With PET-OMat-S (machine-learned potential), we obtain for ordered ZnS0.25Se0.75 [#156] (under 4.5 GPa) (remark: without LO-TO splitting) a highest Γ-point phonon frequency of 326 cm^-1.
Calculations on AgAuZr [#107] with mBEEF yield a volume per atom of 18.5 Å³ per atom.
Calculations on NaKTe [F-43m] with PBEsol yield a lowest optical phonon frequency at Γ (imaginary shown as negative) of 110.9 cm^-1, an average high-frequency dielectric constant of 3.967, a n_avg (long-wavelength limit, mean over directions) of 1.992 and an extraordinary minus ordinary refractive index of 0.000.
Calculations on Cu4Ti3 [#139] with HISS yield a calculated electronic band gap of 0.00 eV.
With HSE06, we obtain for AgCuSb [F-43m] (-3% biaxial strain in the (001) plane) a lowest optical phonon frequency at Γ (imaginary shown as negative) of 83.75 cm^-1.
With LDA, we obtain for Zr5HfN6 [#123] a volume per atom of 11.5 Å³ per atom.
Calculations on InFrO2 [#122] (+2% [100] uniaxial strain) with r2SCAN yield a cell parameter along the c axis of 8.407 angstrom, a volumetric mass density of 6.995 g/cc, a mean nearest-neighbour (NN) spacing of 2.333 angstrom, a shortest center-to-vertex distance in the O coordination polyhedron of 2.061 angstrom, a largest O–ligand distance in the first coordination shell of 2.068 angstrom and a strain averaged over the two transverse directions of -0.857 %.
Calculations on Cu2Au4Ni [#139] with r2SCAN yield a lattice constant a of 5.615 angstrom, a cell parameter along the c axis of 7.005 angstrom, a volumetric mass density of 14.64 g/cc and a mean nearest-neighbour (NN) spacing of 2.647 angstrom.
Calculations on ordered Cd0.25Hg0.25Zn0.5S [#82] (cell parameters taken from CdHgZn2Se4) with r2SCAN0 yield a calculated electronic band gap of 2.50 eV.
With PBEsol, we obtain for SnLiRbCl6 [#149] (+0.8% biaxial strain parallel to (0001)) a strain energy Es of 0.314 meV atom⁻¹ and a mean in-plane normal stress in the tension-positive convention of 0.212 GPa.
With r2SCAN, we obtain for FeCa2O3 [#71] (cell parameters taken from Sr2FeO3) a total magnetic moment per atom of 0.67 Bohr magnetons per atom.
Calculations on Ag4CaP2 [#65] (+1.6% biaxial strain parallel to (001)) with r2SCAN+D3(BJ)-ATM yield a volume per atom of 18.4 Å³ per atom.
Calculations on ZnBaOS [#63] with r2SCAN yield an E_form of -2.07 eV/atom.
With MACE-MPA-0 (machine-learned potential), we obtain for AgCuO2 [Pmmm] an E_form of -0.51 eV/atom.
With r2SCAN, we obtain for ordered Ga0.5Al0.5P0.5Sb0.5 [#156] (remark: without LO-TO splitting) a highest Γ-point phonon frequency of 379 cm^-1.
Calculations on C11b PdTi2 with LDA (remark: without LO-TO splitting) yield a highest Γ-point phonon frequency of 323 cm^-1.
With HSE06, we obtain for NiTaSi [#216] (under 20 GPa) a calculated electronic band gap of 0.00 eV.
With LDA, we obtain for Ga4HgAs4Se [#160] (remark: doubtful: it includes the strain energy of another functional's geometry) an E_form of -0.28 eV/atom.
With PBEsol, we obtain for ordered Zn0.2Hg0.8Te [#160] an E_form of -0.18 eV/atom.
Calculations on Sn2BeMgAs4 [#82] with PBEsol yield a conduction-band effective mass of 0.06 mₑ.
With r2SCAN+rVV10, we obtain for zinc-blende BeSe [#216] a volume per atom of 17.1 Å³ per atom.
Calculations on MgCdGe2As4 [I-4] (+1% uniaxial strain along [100]) with HSE06 yield a cell parameter along the c axis of 11.16 angstrom, a volumetric mass density of 4.815 g/cc, a mean nearest-neighbour (NN) spacing of 2.492 angstrom, a shortest center-to-vertex distance in the Mg coordination polyhedron of 2.619 angstrom, a largest Mg–ligand distance in the first coordination shell of 2.620 angstrom and a strain averaged over the two transverse directions of -0.348 %.
With PBEsol, we obtain for MgHg3O4 [Cmmm] a lowest optical phonon frequency at Γ (imaginary shown as negative) of -199.9 cm^-1.
Calculations on WC-type NbN (-3% biaxial strain parallel to (10-10)) with LDA yield a volume per atom of 10.3 Å³ per atom. As measured, unstrained NbN (P-6m2) has a volume of 10.44 Å³/atom (diffraction).
With r2SCAN, we obtain for Ba2YZrO6 [C2/m] (+2.4% biaxial strain in the (001) plane) (remark: without LO-TO splitting) a highest Γ-point phonon frequency of 705 cm^-1.
With PBEsol+D3(BJ), we obtain for MgBeGe2As4 [#121] (remark: doubtful: it includes the strain energy of another functional's geometry) an E_form of -0.10 eV/atom.
With PET-OMat-S (machine-learned potential), we obtain for La2O3 [#167] a κl,avg (300 K) of 5.199 W/mK, a basal-plane (⊥ c) lattice thermal conductivity at T = 300 K of 5.482 W/mK, a c-axis lattice thermal conductivity at 300 K of 4.633 W/mK and a direction-averaged lattice contribution to the thermal conductivity at 300 K with every element isotopically pure of 5.199 W/mK.
With r2SCAN, we obtain for ordered Cd0.25Mg0.75Se0.5S0.25Te0.25 [#8] (remark: doubtful) a hole eff. mass (directional harmonic avg.) of 0.585 mₑ.
Calculations on monoclinic Ga2S3 (under 8 GPa) with r2SCAN (remark: doubtful: two programs disagree under PBEsol) yield a mean nearest-neighbour (NN) spacing of 2.209 angstrom, a shortest center-to-vertex distance in the Ga coordination polyhedron of 2.171 angstrom and a largest Ga–ligand distance in the first coordination shell of 2.286 angstrom.
With HSE06, we obtain for CdScTlF6 [#149] a lowest optical phonon frequency at Γ (imaginary shown as negative) of 44.07 cm^-1.
Calculations on Sn3Ge2C [#119] (-1% [001] uniaxial strain) with HSE12s yield a calculated electronic band gap of 0.00 eV.
Calculations on Zn2PdY3 [#164] with PBEsol+DMFT yield a maximum dynamically screened moment of a d shell in the paramagnetic state of 0.008 μ_B, a largest instantaneous d-shell magnetic moment of 0.748 μ_B and a m*/m_band of 1.003.